First-principles data

Crystal & Space group & Case & Method & Remark & Resistivity at 300 K [μΩ cm] & observed \\
\hline
famatinite Cu$_{3}$SbS$_{4}$ & - & +0.75% shear deformation between [110] and [001] & GGA-PBEsol & doubtful & 78 & - \\
ZrAg & P4/nmm & lattice fixed to that of TiAg & r²SCAN & - & 14 & - \\
fcc Cu & - & biaxially strained by -2.25% in the (001) plane, cell otherwise fixed & r²SCAN & - & 2 & unstrained Cu (Fm-3m): resistivity = 1.75 μΩ cm (not hard-drawn) \\
Hf2Au & I4/mmm & +1.6% biaxial strain in the (001) plane & GGA-PBEsol & - & 35 & - \\
TiNbCN & R3m & - & r²SCAN & - & 23 & - \\
hexagonal close-packed Ti & - & (0001) in-plane biaxial strain of -1.6% & r²SCAN & - & 43 & unstrained Ti (hexagonal, P63/mmc): resistivity = 41.7 μΩ cm \\
B2 LuAu & Pm-3m & - & GGA-PBEsol & doubtful & 19 & - \\
Zr$_{2}$TiC$_{3}$ & P-3m1 & - & GGA-PBEsol & - & 17 & - \\
W$_{3}$Nb$_{2}$ & R-3m & lattice fixed to that of W$_{3}$Mo$_{2}$ & GGA-PBEsol & - & 4 & - \\
B2 RuAl & Pm-3m & - & r²SCAN & - & 7 & resistivity = 14.3 μΩ cm (polycrystal, 300 K, van der Pauw) \\
hcp Hf & P6$_{3}$/mmc & (0001) in-plane biaxial strain of +2% & r²SCAN & - & 30 & unstrained Hf (hcp, P63/mmc): resistivity = 35.1 μΩ cm (298 K) \\
B2 YMg & Pm-3m & - & GGA-PBEsol & - & 47 & - \\
TiN & Fm-3m & on the lattice of TiC & GGA-PBEsol & - & 20 & unstrained TiN (fcc, Fm-3m): resistivity = 21.7 μΩ cm (293 K) \\
beta-Sn & - & at 4 GPa & GGA-PBEsol & - & 7 & Sn (body-centered tetragonal, I41/amd) at ambient pressure: resistivity = 11 μΩ cm (293 K) \\
B1 LaTe & - & - & r²SCAN & - & 30 & resistivity = 50 μΩ cm (NaCl type) \\
AlCu & P-6m2 & - & r²SCAN & - & 7 & AlCu (body-centered orthorhombic): resistivity = 11.4 μΩ cm \\
α-W & - & - & GGA-PBEsol & doubtful & 5 & resistivity = 5.65 μΩ cm (bcc, 293 K) \\
AlB2-type TiB2 & P6/mmm & - & r²SCAN & - & 7 & resistivity = 6.7 μΩ cm (single crystal, 298 K, 16.5 and 90 deg from growth axis) \\
3R-CaSi$_{2}$ & - & at 4 GPa & r²SCAN & doubtful & 39 & CaSi2 (3-layer polytype, R-3m) at ambient pressure: resistivity = 33.2 μΩ cm (polycrystal, 273 K) \\
NaIn & Fd-3m & -1.2% biaxial strain in the (001) plane & GGA-PBEsol & - & 25 & - \\
hcp Ag & - & - & GGA-PBEsol & - & 2 & Ag (fcc, Fm-3m): resistivity = 1.6 μΩ cm (293 K) \\
ordered Zr$_{0.25}$Ti$_{0.25}$Hf$_{0.5}$N & I-4m2 & - & GGA-PBEsol & - & 18 & - \\
W3Ag & Pm-3m & - & r²SCAN & - & 13 & - \\
ZrWN & P3m1 & - & GGA-PBEsol & doubtful & 19 & - \\
rock-salt LaS & Fm-3m & +3% biaxial strain in the (001) plane & GGA-PBEsol & - & 17 & unstrained LaS (NaCl type, Fm-3m): resistivity = 30 μΩ cm \\
Al$_{3}$N$_{2}$P & P3m1 & lattice fixed to that of Ga$_{3}$N$_{2}$P & GGA-PBEsol & doubtful & 49 & - \\
HfTaSi & Ima2 & - & GGA-PBEsol & - & 28 & - \\
Mo$_{2}$AsB & P-6m2 & lattice fixed to that of Mo$_{2}$AsP & r²SCAN & - & 45 & - \\
Au2InSn & P-6m2 & on the lattice of Au2AgSn & GGA-PBEsol & - & 11 & - \\
alpha-Al & - & - & r²SCAN & - & 2 & resistivity = 2.7 μΩ cm \\
YTe & P-6m2 & - & GGA-PBEsol & - & 56 & - \\
ε-HfH2 & I4/mmm & +1.6% biaxial strain in the (001) plane & GGA-PBEsol & - & 10 & - \\